* Ag1 Pt2 S2 Se2 (P2/m, monoclinic): r²SCAN+rVV10 volume 20.2 Å³/atom
* In2 O6 W1 (P42/mnm, tetragonal): HSE06 volume 12.3 Å³/atom
* Y3CuAl3Si2 (P-62m): r²SCAN volume 19.1 Å³/atom
* Cl4 Fe1 Mn1 (R-3m, rhombohedral): r²SCAN+U+rVV10 volume 22.2 Å³/atom
* Cd1 Mg2 Se2 Te1 (Cmc21, orthorhombic): B3LYP volume 30.3 Å³/atom
* Np1 Pd7 (Fm-3m, cubic): PBEsol volume 15.6 Å³/atom
* Mg1 Mn2 Sb2 (P-3m1, trigonal): r²SCAN volume 24.1 Å³/atom
* Al3 Mn1 (I4/mmm, tetragonal): r²SCAN volume 14.4 Å³/atom
* Mg2Pd3In3 (R-3m): MS2 volume 19.8 Å³/atom
* Cd1 Mg2 O3 (Immm, orthorhombic): r²SCAN volume 10.7 Å³/atom
* beta-NaFeO2-type CdGeN2: r²SCAN+rVV10 volume 13.0 Å³/atom
* O3 Sb2 (Fd-3m, cubic): r²SCANh volume 18.1 Å³/atom [experiment: volume 17.10 Å³/atom (diffraction)]